{"formula": "triclinic ordered Mg₀.₅Cd₀.₅SnPAs", "sg": "P1, No. 1", "case": "-1.5% uniaxial strain along [100]", "xc": "PBEsol", "remark": "without LO-TO splitting", "highest phonon wavenumber at q = 0 (without LO–TO splitting) [cm⁻¹]": 355}
{"formula": "cubic WMnNiAl", "sg": "F4̄3m, No. 216", "case": "+4.5% shear strain between [001] and [110]", "xc": "PBEsol", "remark": "without LO-TO splitting", "highest phonon wavenumber at q = 0 (without LO–TO splitting) [cm⁻¹]": 357}
{"formula": "monoclinic ZnGeO₃", "sg": "C2/m, No. 12", "xc": "PBEsol", "remark": "without LO-TO splitting", "highest phonon wavenumber at q = 0 (without LO–TO splitting) [cm⁻¹]": 761}
{"formula": "tetragonal Mo₂WB₂", "sg": "P4/mbm, No. 127", "xc": "PBEsol", "remark": "without LO-TO splitting", "highest phonon wavenumber at q = 0 (without LO–TO splitting) [cm⁻¹]": 594}
{"formula": "LuZrN2", "sg": "R-3m", "xc": "MACE-MPA-0 (machine-learned potential)", "remark": "without LO-TO splitting", "highest phonon wavenumber at q = 0 (without LO–TO splitting) [cm⁻¹]": 554}
{"formula": "trigonal ordered In₀.₁₂₅Ga₀.₈₇₅Se₀.₇₅S₀.₂₅", "sg": "P3m1, No. 156", "case": "+2% uniaxial strain along [11-20], other dimensions held", "xc": "rVV10", "remark": "without LO-TO splitting", "highest phonon wavenumber at q = 0 (without LO–TO splitting) [cm⁻¹]": 296}
{"formula": "Cu4SiGeS6", "sg": "Cm", "case": "on the lattice of Cu4SiGeSe6", "xc": "r2SCAN", "remark": "without LO-TO splitting", "highest phonon wavenumber at q = 0 (without LO–TO splitting) [cm⁻¹]": 461}
{"formula": "orthorhombic SrCaAu₂Zn", "sg": "Imm2, No. 44", "case": "+2% uniaxial strain along [001]", "xc": "PBEsol", "remark": "without LO-TO splitting", "highest phonon wavenumber at q = 0 (without LO–TO splitting) [cm⁻¹]": 166}
{"formula": "D019 Fe₃Sn", "xc": "MACE-MPA-0 (machine-learned potential)", "remark": "without LO-TO splitting", "highest phonon wavenumber at q = 0 (without LO–TO splitting) [cm⁻¹]": 183}
{"formula": "AgTaCl6", "sg": "R-3", "xc": "HSE06", "remark": "without LO-TO splitting", "highest phonon wavenumber at q = 0 (without LO–TO splitting) [cm⁻¹]": 380}
{"formula": "rhombohedral ordered Sn₀.₄Ge₀.₆S₀.₄Se₀.₆", "sg": "R3m, No. 160", "case": "at 2 GPa", "xc": "PET-MAD-S 1.6 (machine-learned potential)", "remark": "without LO-TO splitting", "highest phonon wavenumber at q = 0 (without LO–TO splitting) [cm⁻¹]": 266}
{"formula": "MgGa2GeN4", "sg": "I-42m", "xc": "r2SCAN", "remark": "without LO-TO splitting", "highest phonon wavenumber at q = 0 (without LO–TO splitting) [cm⁻¹]": 728}
{"formula": "orthorhombic ordered Ge₁.₅Si₁.₅C", "sg": "Pmm2, No. 25", "case": "at 6 GPa", "xc": "HSE06", "remark": "without LO-TO splitting", "highest phonon wavenumber at q = 0 (without LO–TO splitting) [cm⁻¹]": 685}
{"formula": "yuanjiangite (AuSn)", "case": "-2.4% biaxial strain in the (0001) plane", "xc": "r2SCAN", "remark": "without LO-TO splitting", "highest phonon wavenumber at q = 0 (without LO–TO splitting) [cm⁻¹]": 145}
{"formula": "Ba2ScO4", "sg": "I4/mmm", "xc": "PBEsol", "remark": "without LO-TO splitting", "highest phonon wavenumber at q = 0 (without LO–TO splitting) [cm⁻¹]": 520}
{"formula": "MoNi", "sg": "P4/nmm", "xc": "HSE06", "remark": "without LO-TO splitting", "highest phonon wavenumber at q = 0 (without LO–TO splitting) [cm⁻¹]": 236}
{"formula": "Nb4Pt", "sg": "C2/m", "xc": "PBEsol", "remark": "without LO-TO splitting", "highest phonon wavenumber at q = 0 (without LO–TO splitting) [cm⁻¹]": 232}
{"formula": "InGa2AlP4", "sg": "P3m1", "xc": "r2SCAN", "remark": "without LO-TO splitting", "highest phonon wavenumber at q = 0 (without LO–TO splitting) [cm⁻¹]": 449}
{"formula": "cubic BAs", "sg": "F-43m", "case": "+1.6% uniaxial strain along [110]", "xc": "r2SCAN", "remark": "without LO-TO splitting", "highest phonon wavenumber at q = 0 (without LO–TO splitting) [cm⁻¹]": 699, "measured": "unstrained BAs (zinc blende, F-43m): highest zone-centre phonon = 698 cm⁻¹ (single crystal, 294 K, Raman spectroscopy)"}
{"formula": "tetragonal VW₃", "sg": "P4/mmm, No. 123", "xc": "MACE-MPA-0 (machine-learned potential)", "remark": "without LO-TO splitting", "highest phonon wavenumber at q = 0 (without LO–TO splitting) [cm⁻¹]": 268}
{"formula": "monoclinic In₂O₃", "sg": "C2/m, No. 12", "xc": "r2SCAN", "remark": "without LO-TO splitting", "highest phonon wavenumber at q = 0 (without LO–TO splitting) [cm⁻¹]": 643, "measured": "In2O3 (Ia-3): highest zone-centre phonon = 636 cm⁻¹ (at 10 K, by Raman spectroscopy, on a single crystal)"}
{"formula": "Lu3FeSb", "sg": "Pm-3m", "xc": "r2SCAN", "remark": "without LO-TO splitting", "highest phonon wavenumber at q = 0 (without LO–TO splitting) [cm⁻¹]": 177}
{"formula": "rhombohedral RbCd₂BO₃Br₂", "sg": "R32, No. 155", "xc": "r2SCAN", "remark": "without LO-TO splitting", "highest phonon wavenumber at q = 0 (without LO–TO splitting) [cm⁻¹]": 1238}
{"formula": "cubic Li₃Tl", "sg": "Fm3̄m, No. 225", "case": "+0.5% biaxial strain in the (111) plane", "xc": "HSE06", "remark": "without LO-TO splitting", "highest phonon wavenumber at q = 0 (without LO–TO splitting) [cm⁻¹]": 344}